[r²SCAN+D3(BJ)-ATM] tetragonal ordered In₀.₂Al₀.₈Sb in I4̄m2, -2.4% biaxial strain in the (001) plane: lowest zone-center optical phonon frequency (negative if imaginary) = 40.39 1/cm, one-third of the trace of the high-frequency dielectric tensor = 10.71, directionally averaged long-wavelength refractive index = 3.272
[PET-OMat-S+D3(BJ) (machine-learned potential)] Ba2PtSe in R-3m: atomic volume = 34.3 Å3/atom
[r²SCAN] hexagonal InTi₅ in P6̄2m, -1% biaxial strain in the (0001) plane: unit-cell parameter a = 5.048 Å, unit-cell parameter c = 4.787 Å, mass per unit volume = 5.566 g/cc, average nearest-neighbor distance = 2.893 Å, shortest Ti–neighbor distance in the first coordination shell = 2.873 Å, d_max from Ti to its first coordination shell = 2.936 Å
[r²SCAN] tetragonal KHCl₂ in I4/mcm: atomic volume = 23.5 Å3/atom
[AM05] trigonal NbHf₃CN₃ in P3m1, on the lattice of Hf3ZrCN3: mean density of states in a window of roughly ±0.2 eV centred on E_F = 0.230 states/eV per atom
[HSEsol] orthorhombic Pd₂B in Pnnm, +2% uniaxial strain along [001], other dimensions held: theoretical bandgap energy = 0.00 eV
[PET-OMAD-S (machine-learned potential)] monoclinic ScInCu₂O₄ in C2/m: directionally averaged lattice thermal conductivity κ_L at 300 K = 8.794 W/(m K), average lattice thermal conductivity of the isotopically pure crystal at 300 K = 8.833 W/(m K)
[PBEsol] CaLaPdAu in F-43m: intrinsic resistivity at 300 K = 25.3 μΩ cm
[r²SCAN] MgCuZnCdSe4 in I-4: mean density of states in a window of roughly ±0.4 eV centred on E_F = 0.607 states/eV per atom, frequency of the highest optical mode at Γ in the computed cell = 278.6 1/cm, ΔH_mix relative to MgCuZn₂Se₄ (I4̄2m) and MgCuCd₂Se₄ (I4̄2m) = 0.204 meV atom⁻¹
[PBEsol] monoclinic WNbTaSi₆ in P2 (remark: without LO-TO splitting): highest Γ-point phonon frequency = 425 1/cm
[r²SCAN+rVV10] rhombohedral NiCo₃ScMg in R3m: atomic volume = 13.2 Å3/atom
[GW (G0W0 from r²SCAN)] monoclinic SnKFI₂ in P2₁/m, -1.5% biaxial strain in the (001) plane: theoretical lowest direct bandgap = 4.133 eV
[SCAN+rVV10] 1T-platinum(IV) sulfide: atomic volume = 18.9 Å3/atom [measured: volume = 18.26 Å³/atom (diffraction)]
[PET-OMat-S (machine-learned potential)] tetragonal Nb₃Au₂ in I4/mmm, at 3 GPa: atomic volume = 17.9 Å3/atom [measured: Nb3Au2 (I4/mmm) at ambient pressure: volume = 17.34 Å³/atom (diffraction)]
[PET-MAD-S 1.6+D3(BJ) (machine-learned potential)] monoclinic Hg₄MgSSeTe₃ in Cm: shear modulus (VRH average) = 13.35 GPa, VRH-averaged elastic modulus E = 36.40 GPa, Poisson's ratio (Hill) = 0.363, longitudinal wave speed c_L in a polycrystal = 2.958 km/s, polycrystalline shear wave velocity = 1.373 km/s, Debye temperature (elastic) = 146.6 K
[PBEsol] TaRu2 in P-6m2: mass per unit volume = 14.36 g/cc, average nearest-neighbor distance = 2.679 Å, unit-cell parameter a = 2.774 Å, unit-cell parameter c = 13.29 Å, average distance from the Ta site to its 12 nearest neighbors = 2.785 Å